First-principles data

NdBi (space group Fm-3m, cubic) / r2SCAN+rVV10 / formation energy: -1.21 eV per atom; vs observed: formation enthalpy -222.9 kJ/mol (give or take 0.022, at room temperature, by direct calorimetry)